When gamma-lithium metaborate is calculated with DFT-HSE06, the theoretical electronic band gap is 9.22 eV. In experiments on LiBO2 (P21/c), the optical gap is 7.56 eV (vacuum-UV transmission cutoff).
We ran DFT-r2SCAN on hexagonal SrBe₃O₄ (#190) and found that its D_calc is 3.65 g/cm³, its energy above the convex hull of competing phases is -10 meV per atom and its atomisation energy per atom is 6.06 eV atom⁻¹.
We ran DFT-PBE on hexagonal ScTiGa (#194) and found that its enthalpy of formation is -0.39 eV atom⁻¹.
When tetragonal La₂NiO₄ (#139) is calculated with DFT-r2SCAN, the cell volume per atom is 13.4 Å^3/atom. Experiment gives it a volume of 13.61 Å³/atom (diffraction).
When orthorhombic Ba(OH)₂·H₂O (#31) is calculated with r²SCAN+rVV10, the net magnetic moment μ is 0.00 μB/atom.
We ran DFT-r2SCAN on cubic Ta₄Co₃Sn₄ (#215) (spin-restricted) and found that its enthalpy of formation is 0.00 eV atom⁻¹.
When cubic Sr₂FeOsO₆ (#225) is calculated with r²SCAN+U, the net magnetic moment μ is 0.00 μB/atom.
We ran r²SCAN+rVV10 on CuWCl6 (R3) and found that its D_calc is 4.10 g/cm³, its energy above the convex hull of competing phases is 19 meV per atom and its atomisation energy per atom is 3.53 eV atom⁻¹.
We ran DFT-r2SCAN on RbMnFeS3 (C2221) and found that its cell volume per atom is 25.0 Å^3/atom.
We ran DFT-r2SCAN on rhombohedral Zr₂RuPtSb₂ (#160) and found that its D_calc is 9.40 g/cm³, its energy above the convex hull of competing phases is 7 meV per atom and its atomisation energy per atom is 5.76 eV atom⁻¹.
When monoclinic Li₂CrF₄ (#12) is calculated with DFT-r2SCAN, the net magnetic moment μ is 0.00 μB/atom.
When hexagonal BeCN₂ (#186) is calculated with r²SCAN+rVV10, the enthalpy of formation is -0.52 eV atom⁻¹.
When rhombohedral NiReF₆ (#148) is calculated with PBE+U, the cell volume per atom is 13.8 Å^3/atom.
We ran r²SCAN+U on FeCrF6 (Fm-3m) and found that its enthalpy of formation is -2.81 eV atom⁻¹.
We ran DFT-r2SCAN on orthorhombic copper metasilicate (CuSiO₃) (#51) and found that its enthalpy of formation is -2.06 eV atom⁻¹.
We ran r²SCAN+U on rhombohedral MnTcO₃ (#161) and found that its highest magnetic moment on any atom is 4.11 μ_B, its Js is 0.00 T and its E(lowest non-FM order) − E(FM) is -166 meV per magnetic atom.